Formula	Symmetry	Case	Functional	Remark	Result	lab value
HfTiSi2	#5	-	AM05	doubtful: it includes the strain energy of another functional's geometry	ΔH_mix relative to TiSi (Cmcm) and HfSi (Cmcm) 26.25 meV atom⁻¹	-
BaScIrO6	P312	(11-20) surface, 5.3 Å film	GGA-PBEsol	-	max. atomic spin moment ms 0.000 μB	-
Hf5NbRu6(001) surface	#71	13.6 Å thick film	GGA-PBEsol	-	average DOS within approximately ±0.2 eV of the Fermi level 0.551 states/eV per atom	-
double perovskite Ba2CaTeO6(110) surface	-	5.9 Å thick film	HSE	-	electron affinity χ 2.44 eV	-
Sc2ZrTaNi8Ga4	#44	-	PET-OMat-S (machine-learned potential)	-	shear sound speed (polycrystalline) 2.763 km/s; elastic Debye temperature θD 378.7 K	-
Sc5As2Se2	#64	Y_{Sc} (next to 4 As and 2 Se), 1 of 20 replaced	HSE	-	average DOS within approximately ±0.4 eV of the Fermi level 0.573 states/eV per atom	-
BaSrMg4	#216	V_{Mg}^×, simulation box of 24 atoms	GGA-PBEsol	-	average DOS within approximately ±0.4 eV of the Fermi level 0.826 states/eV per atom	-
Y5TaNbO12	#5	-	r²SCAN	-	average distance from Nb to its 6 nearest neighbors 2.026 angstrom; average distance from Ta to its 6 nearest neighbors 2.010 angstrom	-
rutile GeO2	#136	Ru_{Ge}, 1 of 8 replaced	r²SCAN	-	energy of substitution 2.16 eV	-
Th3N4	#166	Y_{Th} (4-fold site), 1 of 21 replaced	r²SCAN	-	energy of substitution 1.51 eV	-
Y3NiAl3	#2	Ni_{i}^×, 28 atoms per supercell, pure elements as reference	r2SCAN+rVV10	-	formation enthalpy 0.08 eV	-
Sr2Ni3	-	(110) surface slab, t ≈ 9 Å, outermost Sr atoms replaced with La	HSE	-	theoretical band gap 0.00 eV	-
PbCd3S4	Pm	neutral Cd-on-Pb antisite, 32-atom cell, from the pure elements	BEEF-vdW	doubtful: it includes the strain energy of another functional's geometry	formation enthalpy -0.77 eV	-
Sc3CrS6	#148	Br_{S}, Br doping level: 16.7%	HSE	-	theoretical gap between the highest occupied and lowest unoccupied levels 2.002 eV; total spin moment ms of the cell 4 μB; max. atomic spin moment ms 3.614 μB	-
Sc2HfIr9	#123	-	HSE	-	average DOS within approximately ±0.4 eV of the Fermi level 0.666 states/eV per atom	-
CaHf4S8	#166	-	HSE	-	average DOS within approximately ±0.4 eV of the Fermi level 0.276 states/eV per atom	-
TiSbSe4	-	V_{Sb}^× in a sheet, simulation box of 36 atoms	HISS	-	average DOS within approximately ±0.4 eV of the Fermi level 0.126 states/eV per atom	-
CrB-type NbB	Cmcm	Cl substituting for B, 1 in 14	HSE	-	energy of substitution 5.87 eV	-
La2PtSn2	#12	-	BEEF-vdW	-	average DOS within approximately ±0.2 eV of the Fermi level 0.649 states/eV per atom	-
V3Ru(110) surface	#225	8.4 Å thick film	mBEEF	-	electron work function 4.68 eV	-
WMoAl10	P312	neutral Al vacancy (site 2 of 5), 36-atom cell	r²SCAN	doubtful: the average over energy may be far from the value at the Fermi level itself, and can even change the other way	average DOS within approximately ±0.4 eV of the Fermi level 0.292 states/eV per atom	-
RbSbTe2	#166	V_{Te}^×, 28 atoms per supercell, pure elements as reference	SCAN+rVV10	doubtful: it includes the strain energy of another functional's geometry	formation enthalpy 2.11 eV	-
Y2Cu2O5(010) surface	#12	3.9 Å thick film	GGA-PBEsol	-	electron affinity χ 4.61 eV	-
Cu2MnGeSe4	#121	O_{i}^×, simulation box of 32 atoms	r²SCAN	-	average DOS within approximately ±0.4 eV of the Fermi level 0.073 states/eV per atom; near-EF spin polarization 28.51 %; total spin moment ms of the cell 20 μB; max. atomic spin moment ms 4.406 μB	-
La3In2Ga2	#12	-	GGA-PBEsol	-	volume per atom 27.6 Å³ per atom	-
Fe8Co2Pd4CuNi	#139	-	MACE-MPA-0 (machine-learned potential)	-	bulk modulus K 158 GPa	-
Sc5SiSe5	#12	-	r²SCAN	-	theoretical band gap 0.00 eV	-
LaPdCuSn2(010) surface	#11	6.7 Å thick film	HSE	doubtful: it includes the strain energy of another functional's geometry	surface energy γ 1.12 J m⁻²	-
DyVO4(110) surface	#141	5.0 Å thick film	GGA-PBEsol	-	theoretical band gap 0.00 eV	DyVO4 (I41/amd): optical gap 3.72 eV (roughly, at an unstated temperature, by diffuse reflectance, on a polycrystal)
LaFe2PN	Cmcm	(100) surface, 5.6 Å film	PBEsol+DMFT	-	highest long-lived on-site d-electron moment in the paramagnetic (PM) phase 1.093 μB; largest instantaneous d-shell moment m_inst 2.049 μB; QP mass enhancement 2.329	-
Zr3S	#63	-	GGA-PBEsol	without LO-TO splitting	top zone-centre optical mode 304 1/cm	-
Pt3In2Sb(010) surface	#63	10.6 Å thick film	HSE	doubtful: it includes the strain energy of another functional's geometry	surface energy γ 0.95 J m⁻²	-